Calculated properties

At the Stillinger-Weber (force field) level, tetragonal Zn4TeSeS2 (P-4m2, tetragonal) (1/1 superlattice) shows a V/N of 23.0 A^3/atom.
According to r²SCAN+rVV10, a 2D slab of indium monotelluride has a calculated lowest direct band-gap energy E_dir of 2.131 eV.
At the PW91 level, TaNbW4 (Cmmm) (1 + 1 superlattice) (remark: doubtful: it includes the strain energy of another functional's geometry) shows an enthalpy of formation of -0.05 eV atom⁻¹.
At the vdW-DF-cx level, a 2D slab of Bi2Se2Te (parallel bilayer, Se-on-Te stacking) shows a conduction band minimum below the vacuum level of 4.90 eV.
According to PBEsol, orthorhombic AlGaPAs (Pmm2, orthorhombic) (3/3 superlattice) has a V/N of 21.5 A^3/atom.
At the HSE06@PBE level, orthorhombic LiAgPdO2 (Imm2, orthorhombic) shows a calculated band gap Eg of 2.14 eV.
According to PBE, tetragonal Al2SbAs (P-4m2, tetragonal) (1/1 superlattice) has a ρ_calc of 3.886 g/cm³, a mean nearest-neighbour distance of 2.560 Å, a cell parameter a of 4.232 Å, a cell length c of 5.980 Å, an As–neighbour distance averaged over the 4 closest atoms of 2.527 Å and a Sb–neighbour distance averaged over the 4 closest atoms of 2.658 Å.
At the r²SCAN level, trigonal Hg2Zn2Se2TeS (P3m1, trigonal) (2/2 superlattice) shows a V/N of 26.5 A^3/atom.
At the LDA level, a 2D slab of carbon (remark: doubtful) shows a workfunction of 4.48 eV.
According to PBE+D3(BJ), a 2D slab of indium monosulfide (parallel bilayer, S-on-In stacking) has a conduction band minimum below the vacuum level of 4.70 eV.
At the WC level, tetragonal Ti2TaNbCu4 (P4/mmm, tetragonal) (remark: doubtful) shows a D(E) averaged from about 0.4 eV below to about 0.4 eV above EF of 1.023 states/eV per atom.
According to LDA, cubic SiGeO4 (F-43m, cubic) (1/1 superlattice) has a V/N of 18.5 A^3/atom.
According to PBEsol, rhombohedral Mg2PI (R3m, rhombohedral) has an electron band mass of 0.18 m0.
At the GFN1-xTB (tight binding) level, hexagonal WMoSe4 (P-6m2, hexagonal) shows a V/N of 19.4 A^3/atom.
At the RPBE level, ZrSnSe4 (P3m1) (remark: doubtful) shows a harmonic mean of the directional hole effective masses of 0.512 m0.
In experiments on WMoSe2S2 (alloy, P63/mmc), the optical gap is 1.74 eV (nanostructure, UV-Vis absorbance). According to PBE, WMoSe2S2 (P3m1) (2 + 2 superlattice) has a calculated band gap Eg of 0.62 eV.
At the WC level, Fe4PdPtNi2 (P4/mmm) (2 + 2 superlattice) shows a D(E) averaged from about 0.4 eV below to about 0.4 eV above EF of 0.808 states/eV per atom, a spin polarisation in the vicinity of the Fermi level of -27.82 % and a highest spin moment of any atom of 2.756 μB.
According to r²SCAN+D4, a 2D slab of InGaS2 (parallel bilayer, S-on-Ga stacking) (remark: doubtful) has a conduction band minimum below the vacuum level of 4.09 eV.
According to vdW-DF-C09, orthorhombic GaAlAs2 (Pmc21, orthorhombic) has an electron band mass of 0.09 m0.
At the PBE level, CsCl-type cesium bromide (Pm-3m, cubic) shows a V/N of 42.3 A^3/atom.
According to PET-OMat-S (machine-learned potential), tetragonal Fe2PtNi (P4/mmm, tetragonal) has a V/N of 12.6 A^3/atom.
According to r²SCAN+rVV10, orthorhombic MnFeCo2Pd2Ni2 (Pmmm, orthorhombic) (1/1 superlattice) has a D(E) averaged from about 0.4 eV below to about 0.4 eV above EF of 0.647 states/eV per atom, a spin polarisation in the vicinity of the Fermi level of -56.67 % and a highest spin moment of any atom of 3.672 μB.
At the PBE+D3(BJ) level, a 2D slab of Sb2SeTe2 (bilayer, twist angle 180°, Se above subsurface Te) (remark: doubtful) shows a VBM depth below vacuum of 4.39 eV.
According to PBE, orthorhombic K2TaNbO6 (Pmm2, orthorhombic) (2/2 superlattice) has a V/N of 13.2 A^3/atom.
At the PBEsol level, orthorhombic TiVO4 (Pnc2, orthorhombic) shows a D(E) averaged from about 0.4 eV below to about 0.4 eV above EF of 0.420 states/eV per atom, a spin polarisation in the vicinity of the Fermi level of 91.41 % and a highest spin moment of any atom of 0.937 μB.
At the rev-vdW-DF2 level, a 2D slab of molybdenum diselenide (parallel-stacked bilayer with Se in the hollow position) (remark: doubtful) shows a VBM depth below vacuum of 5.31 eV.
According to GW (G₀W₀@PBE), triclinic Y2TaNbO8 (P1, triclinic) (1/1 superlattice) has a calculated band gap Eg of 4.29 eV.
According to PBEsol, a 2D slab of tungsten disulphide (two monolayers in the same orientation, sulfur above sulfur) has a calculated lowest direct band-gap energy E_dir of 1.948 eV.
At the PBE level, tetragonal TiNbRu4Al2 (P4/mmm, tetragonal) (2/2 superlattice) shows an enthalpy of formation of -0.66 eV atom⁻¹.
According to MACE-MPA-0 (machine-learned potential), Yb2RbTlS2Se2 (R3m) (1 + 1 superlattice) has a compression modulus of 30 GPa.
According to r²SCAN+D3(BJ), a 2D slab of Al2SeS (parallel bilayer, Se-on-Al stacking) has a conduction band minimum below the vacuum level of 3.94 eV.
At the PBEsol level, orthorhombic Li2VS2 (Fmm2, orthorhombic) shows a ρ_calc of 2.592 g/cm³, a mean nearest-neighbour distance of 2.341 Å, a cell parameter a of 7.543 Å, a b of 8.113 Å, a cell length c of 10.80 Å and a S–neighbour distance averaged over the 6 closest atoms of 2.379 Å.